Simulation summary

[PBEsol] Fe-Co-Pt compound Fe₄Co₃Pt (P4/mmm, #123), on the lattice of Fe4Co3Ni: net moment = 2.1 μB/atom
[PBEsol] chromium aluminum arsenide Cr₂AlAs (P2₁, #4): net moment = 0.2 μB/atom
[PBE] lead iron niobium oxide Pb₂FeNbO₆ (Pmm2, #25), on the lattice of Ba2FeNbO6: net moment = 0.4 μB/atom
[PBE] Co-Al-Fe compound Co₄Al₃Fe (Im3̄m, #229): net moment = 0.6 μB/atom
[PBEsol] C14 Be₂Fe: net moment = 0.6 μB/atom; vs lab value: saturation moment per atom = 0.65 μB (magnetization)
[LDA] spinel cadmium chromium sulfide, spins alternating (001) planes: net moment = 0.0 μB/atom; vs lab value: CdCr2S4 (spinel, Fd-3m): saturation moment per atom = 0.843 μB
[PBE+U] iron hafnium fluoride FeHfF₇ (P2₁/m, #11): net moment = 0.0 μB/atom
[HSE06] magnesium manganese oxide MgMnO₃ (R3̄, #148) (remark: not the ground state): net moment = 0.6 μB/atom
[PBE] trimanganese tetroxide (F4̄3m, #216): net moment = 1.1 μB/atom; vs lab value: Mn3O4 (body-centred tetragonal, I41/amd): saturation moment per atom = 0.264 μB
[PBE+U] cadmium zinc vanadium oxide CdZnVO₄ (P4₃22, #95): net moment = 0.1 μB/atom
[optB88-vdW] Lu-Fe-Al compound Lu₂FeAl₃ (R3̄m, #166): net moment = 0.3 μB/atom
[PBE] Ca-Mg-Ni compound Ca₃MgNi₁₄ (R3m, #160): net moment = 0.3 μB/atom